DFT results

crystal & symmetry & case & functional & remark & result & measured \\
\hline
monoclinic Hf3WC4 & C2/m & - & GGA-PBEsol & - & elastic Debye temperature θ_D 568.0 K & - \\
rhombohedral Cu2Al5 & R-3m & In_{Al} (next to 12 Al), 1 in 35 & DFT-LDA & doubtful: it includes the strain energy of another functional's geometry & substitution energy E_sub 0.80 eV & - \\
tetragonal NbRh & P4/mmm & - & GGA-PBEsol & - & lattice constant a 2.831 Å; lattice constant c 3.825 Å & a = 2.842, c = 3.809 Å (diffraction) \\
orthorhombic InTeS & Cmcm & - & HSE & - & density of electronic states g(E) within roughly 0.4 eV on either side of the Fermi level 0.122 states/eV per atom & - \\
orthorhombic sodium tin bromide (NaSnBr3) & Cmc21 & - & rVV10 & - & heat of formation -1.34 eV/atom & - \\
tetragonal HfVAu4 & P4/mmm & - & HSE & - & net magnetic moment μ 0.35 Bohr magnetons per atom & - \\
tetragonal YScGa & P4/nmm & (1 0 0) surface, 6.4 Å film & r²SCAN & - & specific surface energy 1.28 J/m2 & - \\
tetragonal Pd7ZnAs2Te2 & I4/mmm & - & r2SCAN+rVV10+SOC & - & density of electronic states g(E) within roughly 0.4 eV on either side of the Fermi level 0.393 states/eV per atom & - \\
trigonal SnSi11 & P31m & neutral V_{Si} (site 2 of 5), 36-atom cell & r²SCAN & - & calculated highest occupied to lowest unoccupied eigenvalue gap 0.000 eV & - \\
orthorhombic ZrCoGe & Pnma & (0 0 1) surface, 3.6 Å film & DFT-LDA & doubtful: it includes the strain energy of another functional's geometry & specific surface energy 2.48 J/m2 & - \\
trigonal RuCu3Al6 & P3m1 & In_{Al} (site 1 of 6), 1 in 18 & r²SCAN & - & density of electronic states g(E) within roughly 0.4 eV on either side of the Fermi level 0.205 states/eV per atom & - \\
hexagonal Ni2Mo3O8 & P63mc & neutral V_{O} (next to 3 Mo), 26-atom cell & HSE & - & calculated widest gap in the density of states around E_F 2.032 eV; calculated highest occupied to lowest unoccupied eigenvalue gap 2.032 eV; total spin moment m_s of the cell 8 μ_B; largest local magnetic moment (spin contribution) 1.748 μ_B & undoped Ni2Mo3O8 (polar hexagonal A2Mo3O8 (kamiokite type), P63mc): band gap 1.7 eV (single crystal, optical transmittance) \\